Simulation summary

compound & symmetry & system & lab value & method & remark & result \\
\hline
Ru$_{2}$PtCoAl$_{2}$ intermetallic & P4mm, no. 99 & (110) surface plane, 8.2 Å film & - & r2SCAN meta-GGA & - & mean density of states in a window of roughly ±0.2 eV centred on E$_{F}$ 0.577 states/eV per atom; spin polarisation near the Fermi level -2.17 %; highest spin moment of any atom 1.840 μ_B \\
W$_{3}$VS$_{8}$ (tungsten vanadium sulfide) & Pmm2, no. 25 & - & - & r²SCAN+D3(BJ) & - & atomic volume 17.7 Å3/atom \\
ordered Au$_{2}$As$_{2.5}$P$_{0.5}$ & Cm, no. 8 & - & - & PET-OMat-S (machine-learned potential) & - & atomic volume 22.6 Å3/atom \\
MoAlB MAB phase & Cmcm & (001) surface, 4.6 Å film & - & PET-OMAD-S (machine-learned potential) & - & E$_{surf}$ 2.83 J m-2 \\
Ga2SeS & P-6m2 & - & - & rev-vdW-DF2 & - & a-axis lattice constant 3.696 Å; unit-cell parameter c 15.81 Å \\
yttrium orthoniobate & P2/c, no. 13 & (001) surface plane, 5.3 Å film & - & DFT (PBEsol) & - & electron affinity χ 3.17 eV \\
K$_{2}$AgTaS$_{4}$ (potassium silver tantalum sulfide) & Fddd, no. 70 & (010) surface plane, 16.9 Å film & - & DFT (PBE) & - & computed minimum direct band gap 1.908 eV \\
magnesium metasilicate & C2/m, no. 12 & - & MgSiO3 (R-3): highest zone-centre phonon 802 cm⁻¹ (powder, 293 K, Raman spectroscopy) & MACE-MPA-0 (machine-learned potential) & without LO-TO splitting & highest phonon wavenumber at q = 0 (without LO–TO splitting) 951 cm-1 \\
ordered GaAs$_{0.8}$Sb$_{0.2}$ & Cm, no. 8 & neutral gallium on the arsenic site (site 2 of 4), 30-atom cell & - & r2SCAN meta-GGA & - & average outward displacement of the defect's nearest neighbors -0.030 Å; max. displacement of host atoms 0.074 Å \\
B2 W$_{0.5}$Mo$_{0.5}$ & - & (110) surface plane, 17.9 Å film & - & DFT-LDA & doubtful: it includes the strain energy of another functional's geometry & E$_{surf}$ 3.45 J m-2 \\
Ga2SbBi & R3m & - & - & PBE+D3 & doubtful & mean density of states in a window of roughly ±0.2 eV centred on E$_{F}$ 0.059 states/eV per atom \\
ordered GaTe$_{0.5}$Se$_{0.5}$ & P3m1, no. 156 & sheet, 4 layers & - & HSE06@PBE & doubtful & ionization energy 5.59 eV \\
NiCu$_{2}$Al intermetallic & R-3m, no. 166 & (11-20) surface plane, 3.9 Å film & - & DFT (PBEsol) & - & mean density of states in a window of roughly ±0.2 eV centred on E$_{F}$ 0.889 states/eV per atom \\
niobium(IV) selenide & P6$_{3}$/mmc, no. 194 & sheet, 4 layers & NbSe2 (P63/mmc): work function 5.9 eV & SCAN & - & vacuum work function 5.71 eV \\
ordered KBr$_{0.5}$I$_{0.5}$ & P4/mmm, no. 123 & (110) surface plane, 14.8 Å film & - & PBE+rVV10L & - & electron affinity χ 2.07 eV \\
CaGeSi & Cm, no. 8 & zinc atom occupying a silicon lattice site, 1 in 12 & - & PET-MAD-S 1.6 (machine-learned potential) & - & substitution energy E$_{sub}$ 0.75 eV \\
Sn3PbSe3S & P4/mmm & - & - & r2SCAN meta-GGA & - & enthalpy of formation -0.46 eV atom⁻¹ \\
titanium(IV) selenide & - & hafnium atom occupying a titanium lattice site in a sheet, 1 in 12 & - & DFT (PBE) & - & substitution energy E$_{sub}$ -0.52 eV \\
WZr3S2Se6 & P3m1 & neutral Se vacancy (site 6 of 6), 36-atom cell & - & rVV10 & - & mean density of states in a window of roughly ±0.4 eV centred on E$_{F}$ 0.376 states/eV per atom \\
FeCo2Ni & P4/mmm & Al substituting for Fe, 25% Al & - & DFT (PBEsol) & - & mean density of states in a window of roughly ±0.4 eV centred on E$_{F}$ 1.054 states/eV per atom; spin polarisation near the Fermi level -43.61 %; net magnetic moment of the simulation cell (spin only) 20.92 μ_B; highest spin moment of any atom 2.494 μ_B \\
InGa5Se6 & Cm & sheet, 1 layer & - & HSE06@PBE & doubtful & electron affinity χ 3.52 eV \\
titanium(III) oxybromide & Pmmn, no. 59 & sheet, 2 layers & - & r²SCAN+rVV10 & - & mean density of states in a window of roughly ±0.2 eV centred on E$_{F}$ 0.499 states/eV per atom \\
MoRuGe$_{2}$ (molybdenum ruthenium germanide) & P2$_{1}$, no. 4 & (100) surface plane, 4.9 Å film & - & DFT (PBE) & doubtful: it includes the strain energy of another functional's geometry & E$_{surf}$ 1.64 J m-2 \\
WMoS2Te2 & Cm & sheet, 2 layers & - & HSE06@PBE & - & computed electronic band gap 1.61 eV \\
ordered MoS$_{1.25}$Te$_{0.75}$ & P3m1, no. 156 & selenium atom occupying a sulfur lattice site (site 1 of 5), 1 in 20 & - & MACE-MPA-0+D3(BJ) (machine-learned potential) & - & substitution energy E$_{sub}$ 0.35 eV \\
Y2Pd2Pb & P4/mbm & neutral Pb vacancy, 30-atom cell & - & r2SCAN meta-GGA & - & average outward displacement of the defect's nearest neighbors -0.011 Å; max. displacement of host atoms 0.108 Å \\
ordered Sc$_{0.5}$Al$_{0.5}$N & P4/mmm, no. 123 & neutral scandium on the aluminum site, 32-atom cell, from the pure elements & - & DFT (PBE) & doubtful: it includes the strain energy of another functional's geometry & E$_{form}$ -1.95 eV \\
ordered Si$_{0.5}$Ge$_{0.375}$Sn$_{0.125}$ & P3m1, no. 156 & aluminum atom occupying a silicon lattice site (next to 4 Si), 6.25% Al & - & r2SCAN meta-GGA & - & a-axis lattice constant 3.986 Å; unit-cell parameter c 13.27 Å; doped-site bond distance d$_{avg}$, averaged over the 4 nearest neighbours 2.438 Å; relative change in volume per atom 0.655 % \\
Si$_{3}$CGe$_{2}$ & P3m1, no. 156 & neutral silicon self-interstitial, 24-atom cell & - & DFT (PBE) & - & mean density of states in a window of roughly ±0.4 eV centred on E$_{F}$ 0.203 states/eV per atom \\
Ti$_{2}$Cr$_{6}$CN$_{3}$ & C2, no. 5 & - & - & DFT (PBEsol) & - & ρ$_{calc}$ 6.314 g cm⁻³; mean nearest-neighbour (NN) spacing 1.906 Å; a-axis lattice constant 5.564 Å; cell parameter along the b axis 7.844 Å; unit-cell parameter c 5.569 Å; lattice parameter β (conventional cell) 92.07 deg \\
ordered Si$_{0.5}$Ge$_{0.5}$ & P1, no. 1 & manganese atom occupying a silicon lattice site (site 5 of 5), 1 in 15 & - & DFT (PBEsol) & doubtful: the k-mesh, or the interpolation on it, may be too coarse & substitution energy E$_{sub}$ 2.05 eV \\
2H-CuAlO2 & P63/mmc & under -1% of biaxial strain in the (0001) plane & unstrained CuAlO2 (delafossite, 2H, P63/mmc): a = 2.863, c = 11.314 Å & DFT (PBEsol) & - & a-axis lattice constant 2.821 Å; unit-cell parameter c 11.32 Å \\